{"formula": "ZrO2", "sg": "Pca2_1, no. 29", "case": "uniaxial strain ε = +1.5% along [001]", "xc": "DFT (PBE)", "lattice parameter a [Å]": 5.311, "b-axis length [Å]": 5.077, "lattice constant c [Å]": 5.205, "crystallographic density Dx [g/cm3]": 5.831, "⟨dNN⟩ [Å]": 2.077, "shortest Zr–X distance (X in the first shell) [Å]": 2.044, "experimental value": "ZrO2 (Pca21): a = 5.26, b = 5.068, c = 5.077 Å (diffraction, on the paper's own axes); unstrained ZrO2 (phase not stated): density = 5.8 g/cm³ (fused material)"}
{"formula": "MoMn5Ir2", "sg": "Amm2, no. 38", "xc": "DFT (PBEsol)", "lattice parameter a [Å]": 4.092, "b-axis length [Å]": 5.218, "lattice constant c [Å]": 8.997, "crystallographic density Dx [g/cm3]": 13.05, "⟨dNN⟩ [Å]": 2.471, "shortest Mn–X distance (X in the first shell) [Å]": 2.431}
{"formula": "TaW2", "sg": "Fmmm, no. 69", "case": "uniaxial strain ε = -1.2% along [001]", "xc": "DFT (PBEsol)", "lattice parameter a [Å]": 3.191, "b-axis length [Å]": 4.563, "lattice constant c [Å]": 13.34, "crystallographic density Dx [g/cm3]": 18.77, "⟨dNN⟩ [Å]": 2.712, "shortest W–X distance (X in the first shell) [Å]": 2.687}
{"formula": "SrCo9Ge4", "sg": "I4/mcm, no. 140", "xc": "DFT (PBE)", "lattice parameter a [Å]": 7.921, "lattice constant c [Å]": 11.89}
{"formula": "TiSi2N4", "sg": "Pm, no. 6", "case": "at 10 gigapascals", "xc": "DFT (PBEsol)", "lattice parameter a [Å]": 7.595, "b-axis length [Å]": 2.956, "lattice constant c [Å]": 8.029, "crystallographic density Dx [g/cm3]": 3.540, "⟨dNN⟩ [Å]": 1.741, "average distance from the Ti site to its 4 nearest neighbors [Å]": 1.869}
{"formula": "NiAs-type PtBi", "xc": "DFT (PBE)", "lattice parameter a [Å]": 4.431, "lattice constant c [Å]": 5.565, "crystallographic density Dx [g/cm3]": 14.18, "⟨dNN⟩ [Å]": 2.847, "experimental value": "a = 4.31, c = 5.49 Å (NiAs type)"}
{"formula": "ScInAl2N4", "sg": "I-4, no. 82", "case": "ε_biax = +2% in the (001) plane", "xc": "DFT (PBE)", "lattice parameter a [Å]": 4.820, "lattice constant c [Å]": 8.887, "crystallographic density Dx [g/cm3]": 4.339, "⟨dNN⟩ [Å]": 1.981, "shortest In–X distance (X in the first shell) [Å]": 2.199, "longest center-to-vertex distance in the In coordination polyhedron [Å]": 2.199}
{"formula": "CdCl2", "case": "sheet", "xc": "DFT (PBEsol)", "lattice parameter a [Å]": 3.815, "⟨dNN⟩ [Å]": 2.630, "z_max − z_min of the atomic positions [Å]": 2.876, "shortest Cl–X distance (X in the first shell) [Å]": 2.630, "longest center-to-vertex distance in the Cl coordination polyhedron [Å]": 2.630}
{"formula": "Pb2InVO6", "sg": "Pmm2, no. 25", "case": "ε_biax = -1% in the (001) plane", "xc": "rev-vdW-DF2", "lattice parameter a [Å]": 3.747, "b-axis length [Å]": 7.535, "lattice constant c [Å]": 5.179, "crystallographic density Dx [g/cm3]": 7.678, "⟨dNN⟩ [Å]": 1.976, "shortest O–X distance (X in the first shell) [Å]": 1.662}
{"formula": "CdZnO2", "sg": "P1, no. 1", "case": "58% unlike-species pairs, Cm ordering", "xc": "r2SCAN meta-GGA", "lattice parameter a [Å]": 3.404, "b-axis length [Å]": 6.006, "lattice constant c [Å]": 6.432, "crystallographic density Dx [g/cm3]": 6.222, "⟨dNN⟩ [Å]": 2.028}
{"formula": "Nb4CN3", "sg": "P3m1", "xc": "r2SCAN meta-GGA", "lattice parameter a [Å]": 3.117, "lattice constant c [Å]": 21.04, "crystallographic density Dx [g/cm3]": 7.987, "⟨dNN⟩ [Å]": 2.195}
{"formula": "NiPd3Ge4", "sg": "Pm, no. 6", "xc": "DFT (PBEsol)", "lattice parameter a [Å]": 5.620, "b-axis length [Å]": 3.544, "lattice constant c [Å]": 6.097, "crystallographic density Dx [g/cm3]": 9.141, "⟨dNN⟩ [Å]": 2.437, "∠(a, c) of the conventional cell [degrees]": 90.09}
{"formula": "Ge2Bi2Te5", "sg": "R3m", "case": "+0.75% biaxial strain in the (0001) plane", "xc": "rev-vdW-DF2", "lattice parameter a [Å]": 4.315, "lattice constant c [Å]": 53.77, "crystallographic density Dx [g/cm3]": 6.902, "⟨dNN⟩ [Å]": 2.989, "shortest Ge–X distance (X in the first shell) [Å]": 2.847, "longest center-to-vertex distance in the Ge coordination polyhedron [Å]": 2.856, "experimental value": "unstrained Ge2Bi2Te5 (trigonal, P-3m1): density = 7.244 g/cm³ (calculated from lattice parameters)"}
{"formula": "Sr2RuNbO6", "sg": "I4/m", "case": "-0.5% biaxial strain in the (001) plane", "xc": "DFT (PBE)", "lattice parameter a [Å]": 5.618, "lattice constant c [Å]": 8.071, "crystallographic density Dx [g/cm3]": 6.065, "⟨dNN⟩ [Å]": 2.126, "shortest Ru–X distance (X in the first shell) [Å]": 2.020, "longest center-to-vertex distance in the Ru coordination polyhedron [Å]": 2.036}
{"formula": "AgCuNiSn", "sg": "F-43m", "xc": "DFT (PBE)", "lattice parameter a [Å]": 6.269, "crystallographic density Dx [g/cm3]": 9.405, "⟨dNN⟩ [Å]": 2.715, "shortest Ni–X distance (X in the first shell) [Å]": 2.715, "longest center-to-vertex distance in the Ni coordination polyhedron [Å]": 2.715}
{"formula": "ZrWTi2N4", "sg": "P-3m1", "xc": "DFT (PBEsol)", "lattice parameter a [Å]": 2.930, "lattice constant c [Å]": 11.07, "crystallographic density Dx [g/cm3]": 8.614, "⟨dNN⟩ [Å]": 2.153, "shortest W–X distance (X in the first shell) [Å]": 2.193, "longest center-to-vertex distance in the W coordination polyhedron [Å]": 2.193}
{"formula": "SnGeSi", "sg": "Imm2, no. 44", "case": "uniaxial strain ε = +2% along [100]", "xc": "r2SCAN meta-GGA", "lattice parameter a [Å]": 4.214, "b-axis length [Å]": 4.161, "lattice constant c [Å]": 17.68, "crystallographic density Dx [g/cm3]": 4.702, "⟨dNN⟩ [Å]": 2.512, "shortest Ge–X distance (X in the first shell) [Å]": 2.467}
{"formula": "HfZrO4", "sg": "P-4m2, no. 115", "case": "at 9 gigapascals", "xc": "DFT (PBEsol)", "lattice parameter a [Å]": 3.527, "lattice constant c [Å]": 5.059, "crystallographic density Dx [g/cm3]": 8.803, "⟨dNN⟩ [Å]": 2.059, "shortest O–X distance (X in the first shell) [Å]": 2.054, "longest center-to-vertex distance in the O coordination polyhedron [Å]": 2.064}
{"formula": "Cr3Si-type Mo3Si", "xc": "DFT (PBEsol)", "lattice parameter a [Å]": 4.860, "crystallographic density Dx [g/cm3]": 9.143, "⟨dNN⟩ [Å]": 2.502, "experimental value": "a = 4.89 Å (cubic), density = 8.97 g/cm³ (A15, from lattice constants, X-ray)"}
{"formula": "TiNbCo4", "sg": "F-43m", "case": "+3.6% biaxial strain in the (111) plane", "xc": "DFT (PBEsol)", "lattice parameter a [Å]": 6.718, "crystallographic density Dx [g/cm3]": 8.266, "⟨dNN⟩ [Å]": 2.446, "shortest Nb–X distance (X in the first shell) [Å]": 2.713, "longest center-to-vertex distance in the Nb coordination polyhedron [Å]": 2.933, "strain along the (111) plane normal [%]": -2.317}
{"formula": "BaSrCa2Sn2", "sg": "Pmn2_1, no. 31", "xc": "DFT (PBEsol)", "lattice parameter a [Å]": 5.190, "b-axis length [Å]": 8.525, "lattice constant c [Å]": 9.550, "crystallographic density Dx [g/cm3]": 4.264, "⟨dNN⟩ [Å]": 3.296, "shortest Sn–X distance (X in the first shell) [Å]": 3.186}
{"formula": "Mg3CdGe4O8", "sg": "Pm, no. 6", "xc": "DFT (PBE)", "lattice parameter a [Å]": 8.193, "b-axis length [Å]": 3.225, "lattice constant c [Å]": 9.321, "crystallographic density Dx [g/cm3]": 4.144, "⟨dNN⟩ [Å]": 1.933, "∠(a, c) of the conventional cell [degrees]": 100.8}
{"formula": "NdNi6Sn6", "sg": "Cmcm, no. 63", "xc": "DFT (PBE)", "lattice parameter a [Å]": 8.691, "b-axis length [Å]": 18.92, "lattice constant c [Å]": 5.462}
{"formula": "B2 CuZn", "xc": "DFT (PBEsol)", "lattice parameter a [Å]": 2.903, "crystallographic density Dx [g/cm3]": 8.747, "⟨dNN⟩ [Å]": 2.514, "experimental value": "a = 2.94 Å (β', B2, phase below 450 °C), density = 8.32 g/cm³ (zhanghengite, calculated from X-ray cell)"}
{"formula": "Y3Sc4N7", "sg": "C2/m, no. 12", "case": "48% unlike-species pairs, C2/m ordering", "xc": "r2SCAN meta-GGA", "lattice parameter a [Å]": 14.44, "b-axis length [Å]": 3.315, "lattice constant c [Å]": 8.106, "crystallographic density Dx [g/cm3]": 5.022, "⟨dNN⟩ [Å]": 2.280, "∠(a, c) of the conventional cell [degrees]": 111.9}
{"formula": "Ti3C2Ge MAX phase", "xc": "r2SCAN meta-GGA", "lattice parameter a [Å]": 3.093, "lattice constant c [Å]": 17.82, "crystallographic density Dx [g/cm3]": 5.405, "⟨dNN⟩ [Å]": 2.217, "experimental value": "a = 3.07, c = 17.76 Å, density = 5.55 g/cm³"}
{"formula": "Hf4Nb", "sg": "P-3m1, no. 164", "case": "at 0.5 gigapascals", "xc": "DFT-LDA", "lattice parameter a [Å]": 3.133, "lattice constant c [Å]": 23.78, "crystallographic density Dx [g/cm3]": 13.26, "⟨dNN⟩ [Å]": 2.946, "shortest Nb–X distance (X in the first shell) [Å]": 2.676, "longest center-to-vertex distance in the Nb coordination polyhedron [Å]": 3.133}
{"formula": "chalcopyrite NaPN2", "sg": "I-42d, no. 122", "case": "ε_biax = -2.4% in the (001) plane", "xc": "DFT (PBEsol)", "lattice parameter a [Å]": 4.847, "lattice constant c [Å]": 7.227, "crystallographic density Dx [g/cm3]": 3.206, "⟨dNN⟩ [Å]": 1.814, "shortest P–X distance (X in the first shell) [Å]": 1.636, "longest center-to-vertex distance in the P coordination polyhedron [Å]": 1.636, "experimental value": "unstrained NaPN2 (I-42d): a = 4.972, c = 6.976 Å (diffraction)"}
{"formula": "Ga3AlO6", "sg": "Cm, no. 8", "case": "ε_biax = -2.4% in the (100) plane", "xc": "DFT (PBE)", "lattice parameter a [Å]": 12.68, "b-axis length [Å]": 2.983, "lattice constant c [Å]": 5.687, "crystallographic density Dx [g/cm3]": 5.251, "⟨dNN⟩ [Å]": 1.840, "shortest Ga–X distance (X in the first shell) [Å]": 1.832}
{"formula": "PtMoSe4", "sg": "P3m1", "xc": "rev-vdW-DF2", "lattice parameter a [Å]": 3.550, "lattice constant c [Å]": 11.79, "crystallographic density Dx [g/cm3]": 7.832, "⟨dNN⟩ [Å]": 2.544}
{"formula": "GeSi2", "sg": "Cm, no. 8", "case": "at 6 gigapascals", "xc": "DFT (PBE)", "lattice parameter a [Å]": 14.30, "b-axis length [Å]": 3.837, "lattice constant c [Å]": 9.176, "crystallographic density Dx [g/cm3]": 3.536, "⟨dNN⟩ [Å]": 2.339, "shortest Si–X distance (X in the first shell) [Å]": 2.314}
{"formula": "Ge2SeS", "sg": "Pmc21", "case": "+2.4% biaxial strain in the (001) plane", "xc": "rev-vdW-DF2", "lattice parameter a [Å]": 3.879, "b-axis length [Å]": 4.453, "lattice constant c [Å]": 10.71, "crystallographic density Dx [g/cm3]": 4.601, "⟨dNN⟩ [Å]": 2.490, "shortest Ge–X distance (X in the first shell) [Å]": 2.424}